Calculated properties

compound	space group	case	measured	theory	remark	result
rutile HfO2	P42/mnm	no spin	HfO2 (hafnia): formation enthalpy -1113 kJ/mol, or -3.8457 eV/atom (298.15 K)	r²SCAN	-	E_form -3.76 eV/atom
W7TaSi16	I4/mmm	-	-	r²SCAN	-	E_form -0.32 eV/atom
PtSi2As4	R-3m	-	-	r2SCAN+rVV10	-	net spin moment 0.00 μB per atom
InAg2I5	C2	-	-	r²SCAN	-	volume 40.5 Å^3/atom
InCdMgLiTe4	I-4	-	-	HSE	-	computed direct band gap 2.31 eV; density 4.69 g/cm³
Ge (germanium)	I-42d	-	-	HSE	-	computed energy gap 0.64 eV
Mn4Nb4TaP4	I4/m	-	-	r²SCAN	-	modulus of rigidity (G) 115 GPa; Young's modulus (Y) 288 GPa
Co2Mn2VO10P	C2	-	-	r2SCAN+U	not an altermagnet	degree of spin polarisation of a current flowing in the best direction 0.00 %; maximum altermagnetic spin splitting 0.00 eV; avg. altermagnetic splitting ΔE_avg 0.000 eV
TiPt2SiS6	C2/m	-	-	r2SCAN+rVV10	-	E_form -0.85 eV/atom
breithauptite (NiSb)	P63/mmc	-	volume 17.22 Å³/atom (diffraction)	r²SCAN	-	volume 17.1 Å^3/atom
Nb3TcO10	I4/mmm	double counting: following, bands: pbesol, kelvin: 600	-	PBEsol+DMFT at 600 K	-	DMFT magnetic-ion character of the band-edge states (lesser of the two edge values, 0 if there is no gap or a broad band defines it) 0.00 %
As2O3 (arsenic trioxide)	P321	-	As2O3 (monoclinic, P21/c): formation enthalpy -653 kJ/mol (298 K)	HSE06+D3	-	E_form -1.11 eV/atom